First-principles data

Compound  Symmetry  System  observed  Theory  Result
WMoS4  P-6m2  -  -  r²SCAN+D3(BJ)  unit cell dimension a 3.169 angstrom; lattice constant c 12.36 angstrom; crystal density 6.305 g/cc; average nearest-neighbor distance ⟨dNN⟩ 2.403 angstrom
BeZnTe2  P-4m2  -  -  PBEsol  unit cell dimension a 4.119 angstrom; lattice constant c 5.879 angstrom; crystal density 5.487 g/cc; average nearest-neighbor distance ⟨dNN⟩ 2.496 angstrom; minimum first-shell distance around Be 2.460 angstrom; maximum first-shell Be–neighbour separation r_max 2.460 angstrom
Cr1 O8 Si1 Y2  No. 82  at 4 GPa  -  r²SCAN  unit cell dimension a 4.919 angstrom; lattice constant c 11.02 angstrom; crystal density 4.809 g/cc; average nearest-neighbor distance ⟨dNN⟩ 1.768 angstrom; minimum first-shell distance around Si 1.650 angstrom; maximum first-shell Si–neighbour separation r_max 1.650 angstrom
Sn2Ge2SeTe3  Cm  -  -  PBEsol  unit cell dimension a 14.24 angstrom; b-axis length 4.249 angstrom; lattice constant c 7.407 angstrom; crystal density 6.340 g/cc; average nearest-neighbor distance ⟨dNN⟩ 2.826 angstrom; cell angle beta (conventional cell) 99.14 degrees
InGa5Al2P2As6  Fmm2  -3% biaxial strain in the (001) plane  -  r²SCAN  unit cell dimension a 7.781 angstrom; b-axis length 7.781 angstrom; lattice constant c 23.28 angstrom; crystal density 4.848 g/cc; average nearest-neighbor distance ⟨dNN⟩ 2.414 angstrom; minimum first-shell distance around Ga 2.376 angstrom
Ta2 Te3  No. 12  -0.5% biaxial strain in the (001) plane  Ta2 Te3 (C2/m): b = 3.5, c = 12.237 Å (powder, Guinier X-ray diffraction, on the paper's own axes)  r²SCAN+D3(BJ)  unit cell dimension a 14.53 angstrom; b-axis length 3.499 angstrom; lattice constant c 12.23 angstrom; crystal density 9.488 g/cc; average nearest-neighbor distance ⟨dNN⟩ 2.798 angstrom; minimum first-shell distance around Te 2.775 angstrom
YIrSi3  I4mm  -  -  PBEsol  unit cell dimension a 4.156 angstrom; lattice constant c 9.749 angstrom; crystal density 7.208 g/cc; average nearest-neighbor distance ⟨dNN⟩ 2.477 angstrom
N-niobia  -  +2% biaxial strain in the (001) plane  unstrained Nb2O5 (phase not stated): density = 4.55 g/cm³  HSE06  unit cell dimension a 29.23 angstrom; b-axis length 3.860 angstrom; lattice constant c 17.67 angstrom; crystal density 4.370 g/cc; average nearest-neighbor distance ⟨dNN⟩ 1.858 angstrom; minimum first-shell distance around O 1.740 angstrom